DFT results

Compound	Symmetry	System	expt.	Method	Remark	Result
TiNbN2	P-6m2	-	-	DFT (PBE)	-	DOS within ~0.2 eV of EF 0.616 states/eV per atom; ⟨vF⟩ 2.420 10⁵ m/s
InAlNSb(11-20) surface	P3m1	9.7 Å film	-	DFT (PBEsol)	-	DOS within ~0.2 eV of EF 0.119 states/eV per atom
MnCo(11-20) surface	P-6m2	4.9 Å film	-	DFT (LDA)	doubtful	DOS within ~0.2 eV of EF 1.952 states/eV per atom
L12 ScPd3	Pm-3m	-	-	DFT (PBEsol)	-	DOS within ~0.2 eV of EF 0.665 states/eV per atom; ⟨vF⟩ 3.681 10⁵ m/s
D023 hafnium trialuminide(100) surface	-	6.0 Å film	-	DFT (PBE)	-	DOS within ~0.2 eV of EF 0.671 states/eV per atom
fcc cobalt	-	-	Co (cubic close-packed (fcc), nanocrystalline, Fm-3m): ordered moment 1.8 μB (film, 21.6 nm, for Co, 300 K, SQUID magnetometry)	DFT (PBEsol)	-	DOS within ~0.2 eV of EF 1.182 states/eV per atom; ⟨vF⟩ 3.697 10⁵ m/s; spin polarization P close to the Fermi level -73.16 %; largest single-site spin moment (m_max) 1.684 Bohr magnetons
FeCl2	R-3m	sheet, 3 layers	-	DFT (LDA)	-	DOS within ~0.2 eV of EF 0.805 states/eV per atom; spin polarization P close to the Fermi level -100 %; largest single-site spin moment (m_max) 3.603 Bohr magnetons
Mn2Fe3(001) surface	Fmmm	9.9 Å film	-	DFT (PBEsol)	-	DOS within ~0.2 eV of EF 1.433 states/eV per atom; spin polarization P close to the Fermi level 36.47 %; largest single-site spin moment (m_max) 2.215 Bohr magnetons
LaIrGe3(100) surface	I4mm	6.7 Å film	-	revPBE	doubtful	DOS within ~0.2 eV of EF 0.351 states/eV per atom
TaMoCo2(110) surface	Pmmm	6.5 Å film	-	DFT (PBEsol)	-	DOS within ~0.2 eV of EF 1.286 states/eV per atom
SrAuSi3	I4mm	(100) surface, 8.8 Å film	-	r2SCAN+D3(BJ)	doubtful	DOS within ~0.2 eV of EF 0.263 states/eV per atom
TiMoN2(10-10) surface	P-3m1	12.2 Å film	-	rVV10	-	DOS within ~0.2 eV of EF 0.427 states/eV per atom
AgSn2	Fm-3m	(111) surface, 7.9 Å film	-	DFT (PBE)	doubtful	DOS within ~0.2 eV of EF 0.517 states/eV per atom
AuAg	R-3m	(11-20) surface, 8.8 Å film	-	PW91	doubtful	DOS within ~0.2 eV of EF 0.247 states/eV per atom
Sb2InP3(11-20) surface	P-6m2	9.3 Å film	-	DFT (PBE)	-	DOS within ~0.2 eV of EF 0.204 states/eV per atom
Zr2CN	P4/mmm	(110) surface, 11.5 Å film	-	DFT (LDA)	-	DOS within ~0.2 eV of EF 0.245 states/eV per atom